Compound; Symmetry; Case; Method; Remark; Result; observed
Cd1 H5 Na3; I4/mcm; -; mBEEF; -; mean electron effective mass 0.61 m_e; -
Ti1 Zn1 Zr2; P4/mmm; -; DFT (PBEsol); doubtful: it relaxed to a cell whose proportions differ from the given one's by over 8%; formation energy -0.12 eV/atom; -
La3Au3BiSbPH3; R3; -; r2SCAN meta-GGA; -; "hole mass (harmonic mean over directions) 0.235 m_e; highest zone-centre vibration of the computed cell 1321 cm⁻¹; energy of mixing from La3Au3Bi2SbH3 and La3Au3SbP2H3 in the R3 structure -3.848 meV/atom"; -
Fe2 Si1; P-3m1; +0.75% shear strain between [0001] and [11-20]; SCAN+rVV10; doubtful; net magnetic moment 0.67 μB/atom; -
Ba1 N2 Sn2; R-3m; -; SevenNet-l3i5+D3(BJ) (machine-learned potential); -; bulk modulus 67 GPa; -
CdS; R3m; -; Stillinger-Weber (force field); -; volume 24.8 Å³/atom; CdS (F-43m): volume 24.81 Å³/atom (diffraction)
Ag1 Sn3 Sr1; I4mm; -; MACE-MPA-0 (machine-learned potential); -; "elastic constant C11 43.25 GPa; elastic constant C12 43.76 GPa; elastic constant C13 39.96 GPa; elastic constant C33 52.97 GPa; elastic constant C44 7.88 GPa"; -
Ge1 Pt1 Zr1; F-43m; -3% biaxial strain in the (001) plane; mBJ; -; computed smallest direct gap 1.859 eV; -
Cl1 Fe1 Na1 O6; P312; -; PBE0; -; computed band gap 3.76 eV; -
As1 Ga2 In2 P2 Sb1; P2; -; DFT (PBEsol); without LO-TO splitting; highest zone-center phonon frequency 310 cm-1; -
Cd3 In1 La6; Pmm2; -; PET-MAD-S 1.6 (machine-learned potential); -; lowest optical phonon at the zone centre (negative if imaginary) 24.56 cm⁻¹; -
C1 Mn3 Zn1; Pm-3m; -2.4% biaxial strain in the (110) plane; DFT (PBEsol); -; lowest optical phonon at the zone centre (negative if imaginary) 168.5 cm⁻¹; -